First-principles data

Crystal & Space group & System & Functional & Remark & Result & experiment \\
\hline
La$_2$Y$_3$ (11$\bar{2}$0) surface & No. 166 & 5.4 Å thick film & HSE06 hybrid DFT & - & computed VBM–CBM gap 0.00 eV & - \\
Ta$_5$Nb$_2$Ni$_6$ & No. 166 & - & mBEEF & - & computed VBM–CBM gap 0.00 eV & - \\
Ca2RhF8 & C2/m & (001) surface, 12.7 Å film & GGA-PBEsol & - & electron work function 6.13 eV & - \\
PdAu$_2$Sn$_2$ (001) surface & No. 15 & 9.8 Å thick film & r2SCAN meta-GGA & doubtful & DOS within ~0.2 eV of E$_F$ 0.460 states/eV per atom & - \\
MnCo2Ga3 & P4/mmm & neutral Mn vacancy, 24-atom cell, from the pure elements & SevenNet-0 (machine-learned potential) & doubtful: it relaxed to a cell whose proportions differ from the given one's by over 8% & formation enthalpy 0.22 eV & - \\
ScTe (11$\bar{2}$0) surface & No. 194 & 8.1 Å thick film & HSE06 hybrid DFT & - & DOS within ~0.4 eV of E$_F$ 0.659 states/eV per atom & - \\
La$_4$Rh$_3$ & No. 220 & $\mathrm{La_{i}}^{0}$, Rh-rich limit, 28-atom supercell & r²SCAN+SOC & doubtful: it includes the strain energy of another functional's geometry & formation enthalpy 3.40 eV & - \\
delafossite PdCoO$_2$ & No. 166 & $\mathrm{Ru_{Pd}}$, substituted fraction x = 1/7 & GGA-PBEsol & doubtful & substitutional energy 1.03 eV & - \\
Al6Cu2CoIr & No. 156 & point defect Ni(Cu) (next to 8 Al and 3 Co), with 25% nickel & r2SCAN meta-GGA & - & cell parameter a 4.085 angstrom; lattice parameter c 10.01 angstrom; ⟨d⟩ from the doped site to its 11 NNs 2.566 angstrom; relative change in volume per atom -0.798 % & - \\
MgScNiCu & No. 216 & $\mathrm{Hf_{Sc}}$, substituted fraction x = 1/8 & DFT-LDA & - & DOS within ~0.4 eV of E$_F$ 0.663 states/eV per atom & - \\
NiAl$_6$ (10$\bar{1}$1) surface & No. 148 & 13.8 Å thick film & GGA-PBEsol & - & electron work function 4.13 eV & - \\
In$_3$Ga$_2$P$_5$ (100) surface & No. 5 & 4.5 Å thick film & GGA-PBEsol & - & specific surface energy 1.05 J m-2 & - \\
CaYCu$_2$Ga$_4$ (110) surface & No. 38 & 8.9 Å thick film & GGA-PBEsol & - & specific surface energy 1.40 J m-2 & - \\
Y$_2$Co$_2$Ga & No. 15 & - & MACE-MPA-0 (machine-learned potential) & - & modulus of rigidity (Hill average) 39.59 GPa; E$_{Hill}$ 103.0 GPa; ν$_H$ 0.300; longitudinal wave speed c$_L$ in a polycrystal 4.592 km s⁻¹; transverse sound velocity v$_t$ of the polycrystalline aggregate 2.453 km s⁻¹; Debye characteristic temperature from elastic data 308.8 K & - \\
BaSeS & No. 63 & two-dimensional structure, thickness 1 layer & r²SCAN+D3(BJ) & - & energy of cleavage 0.38 J m-2 & - \\
C15 NbCr$_2$ & - & $\mathrm{Cd_{Nb}}$, substituted fraction x = 1/8 & rev-vdW-DF2 & doubtful: it includes the strain energy of another functional's geometry & substitutional energy 1.30 eV & - \\
VCo$_6$Ge$_6$ (10$\bar{1}$1) surface & No. 191 & 3.7 Å thick film & GGA-PBEsol & - & electron work function 4.64 eV & - \\
RuIr$_3$ & No. 139 & $\mathrm{Pt_{Ir}}$ (site 2 of 2), substituted fraction x = 1/24 & r2SCAN meta-GGA & doubtful & substitutional energy 0.30 eV & - \\
V$_7$Ni$_6$ & No. 166 & $\mathrm{Nb_{V}}$ (6-fold site), substituted fraction x = 1/28 & r²SCAN+rVV10 & - & DOS within ~0.4 eV of E$_F$ 1.158 states/eV per atom & - \\
PbTe$_2$ (001) surface & No. 58 & 9.5 Å thick film & GGA-PBEsol & - & computed E$_g$ (direct) 0.696 eV & - \\
YSc$_3$In$_2$N$_6$ & No. 164 & $\mathrm{v_{In}}^{0}$, vs. pure elements, 36 atoms/cell & r2SCAN meta-GGA & - & formation enthalpy 5.73 eV & - \\
IrSi (100) surface & No. 14 & 4.2 Å thick film & optPBE-vdW & - & electron work function 5.28 eV & IrSi (Pnma): work function 5.08 eV (photoemission in UHV) \\
In$_3$Ga$_5$Se$_5$S$_3$ & No. 156 & $\mathrm{As_{Se}}$ (site 5 of 5), substituted fraction x = 1/15 & DFT-LDA & doubtful: it includes the strain energy of another functional's geometry & substitutional energy 1.80 eV & - \\
CuNbO$_3$ & No. 2 & - & HSE06 hybrid DFT & - & computed E$_g$ (direct) 2.556 eV & CuNbO3 (C2/m): smallest direct gap 2.09 eV (powder, diffuse reflectance) \\
K$_3$PtH$_5$ & No. 127 & $\mathrm{In_{Pt}}$, substituted fraction x = 1/4 & AM05 & - & net spin magnetisation per cell 0.996 μB; largest on-site spin moment 0.052 μB & - \\
Hg$_2$MgZnSe$_4$ & No. 82 & - & HSE06 hybrid DFT & - & computed VBM–CBM gap 1.32 eV & - \\
Cs$_4$KH$_5$ & No. 166 & - & GAM & doubtful: it includes the strain energy of another functional's geometry & ΔH$_f$ -0.08 eV per atom & - \\
WCo5 & P-62m & (10-10) surface, 7.5 Å film & r2SCAN meta-GGA & doubtful & electron work function 4.46 eV & - \\
Ba$_3$MgAg$_2$ & No. 123 & $\mathrm{Cu_{Ag}}$, substituted fraction x = 1/8 & GGA-PBEsol & - & DOS within ~0.4 eV of E$_F$ 0.880 states/eV per atom & - \\
PtAgCu$_2$ (100) surface & No. 139 & 4.0 Å thick film & HSE06 hybrid DFT & - & computed VBM–CBM gap 0.00 eV & - \\
Hf$_4$AuC$_2$S & No. 187 & $\mathrm{N_{C}}$, substituted fraction x = 1/8 & OFR2 & doubtful: it includes the strain energy of another functional's geometry & substitutional energy -1.48 eV & - \\
Ru$_5$AuGa$_6$ & No. 71 & $\mathrm{v_{Ga}}^{0}$ (next to 1 Au, 6 Ga and 7 Ru), 24-atom supercell & r2SCAN meta-GGA & - & maximum host-atom displacement Δr$_{max}$ 0.147 angstrom & - \\